[r²SCANh] cubic SrTiO3 (Pm-3m): formation enthalpy = -3.48 eV atom⁻¹ [expt.: formation enthalpy = -398.9 kcal/mol]
[LAK] SrB4O7 (Pmn21): computed E_gap = 8.04 eV [expt.: optical gap = 10.33 eV (orthorhombic Pmn21, optical absorption edge)]
[HSEsol] alpha-As2Te3: computed minimum vertical gap between the valence and conduction bands = 0.82 eV [expt.: band gap = 1.0 eV (monoclinic, 0 K)]
[HSE06+D3] beta-Mg2Si: optical dielectric constant = 12.5 [expt.: electronic permittivity = 13.3]